{"compound": "CaIr₂SiP", "space_group": "I4mm", "method": "PET-OMat-S (machine-learned potential)", "elastic stiffness c44 [GPa]": 77.39, "Poisson's ratio (Hill)": 0.243, "polycrystalline longitudinal sound velocity [km/s]": 5.258, "S-wave velocity of the polycrystalline material [km/s]": 3.063, "Debye temperature (elastic) [K]": 398.1}
{"compound": "Al₃PSb₂", "space_group": "I-4m2", "method": "DFT-HSE06", "computed lowest direct bandgap [eV]": 1.475}
{"compound": "Ge₈SSe₆Te", "space_group": "Cmmm", "method": "PET-OMAD-S (machine-learned potential)", "lowest zone-center optical phonon frequency (negative if imaginary) [1/cm]": -86.76}
{"compound": "TiPt2Se4Te2", "space_group": "P-3m1", "system": "+2% uniaxial strain along [11-20], other dimensions held", "method": "HSE06+D3(BJ)", "magnetization M [μ_B/atom]": 0.03}
{"compound": "Fe₃Sn₂Pb", "space_group": "P-6m2", "method": "AM05", "density of states N(E) averaged over approximately EF ± 0.2 eV [states/eV per atom]": 0.778, "spin polarization ratio near the Fermi energy [%]": -23.55, "maximum atom-resolved spin moment [μB]": 2.340}
{"compound": "hcp Ni", "space_group": "P6₃/mmc", "system": "shear strain of +1.5% between the [1-100] and [11-20] directions", "method": "HSE12", "remark": "without LO-TO splitting", "ω_max(Γ) [1/cm]": 251}
{"compound": "Tl2CdPbBr6", "space_group": "R3", "method": "GLLB-SC", "orientationally averaged effective hole mass (harmonic average) [m_0]": 1.055}
{"compound": "Sr₂InTaO₆", "space_group": "C2/m", "system": "keeping the Sr₂GaTaO₆ lattice", "method": "AM05", "computed lowest direct bandgap [eV]": 4.577, "observed": "unstrained Sr2InTaO6 (P21/c): band gap = 3.84 eV (powder, diffuse reflectance)"}
{"compound": "MgZrNi₄", "space_group": "F-43m", "method": "MACE-MPA-0 (machine-learned potential)", "lowest zone-center optical phonon frequency (negative if imaginary) [1/cm]": 111.1}
{"compound": "Nb₃Mo₄Cu", "space_group": "I4/mmm", "method": "DFT-HSE06", "lowest zone-center optical phonon frequency (negative if imaginary) [1/cm]": 95.43}
{"compound": "Ge4SSeTe2", "space_group": "R3m", "system": "at 4.5 GPa", "method": "DFT-r2SCAN", "lattice parameter a [angstrom]": 3.961, "c [angstrom]": 39.83, "density [g/cc]": 6.045, "nearest-neighbor distance averaged over all atoms [angstrom]": 2.685, "distance from germanium to the closest atom in its first coordination shell [angstrom]": 2.568, "longest Ge–neighbour distance in the first coordination sphere [angstrom]": 3.067}
{"compound": "CoMn", "space_group": "R-3m", "method": "r2SCAN+rVV10", "mean atomic volume [Å^3/atom]": 10.1}
{"compound": "Pd₃S₂", "space_group": "R32", "method": "DFT-PBEsol", "lowest zone-center optical phonon frequency (negative if imaginary) [1/cm]": 120.1}
{"compound": "Sn₂Y₂Cu₂As₃P", "space_group": "Cm", "method": "DFT-PBEsol", "Voigt–Reuss–Hill shear modulus [GPa]": 32.95, "isotropic Young's modulus in the Voigt–Reuss–Hill (VRH) scheme [GPa]": 85.89, "Poisson's ratio (Hill)": 0.303, "polycrystalline longitudinal sound velocity [km/s]": 4.401, "S-wave velocity of the polycrystalline material [km/s]": 2.337, "Debye temperature (elastic) [K]": 277.6}
{"compound": "anti-K2NiF4-type Ba₄Bi₂O", "method": "DFT-HSE06", "lattice parameter a [angstrom]": 5.298, "c [angstrom]": 18.64, "density [g/cc]": 6.242, "nearest-neighbor distance averaged over all atoms [angstrom]": 3.062, "mean shortest distance from Ba to any other atom [angstrom]": 2.910, "observed": "a = 5.266 Å (single crystal, 298 K, single-crystal X-ray diffraction)"}
{"compound": "Pb₄S₃Se", "space_group": "Pmmn", "method": "DFT-HSE06", "computed electronic band gap [eV]": 1.68}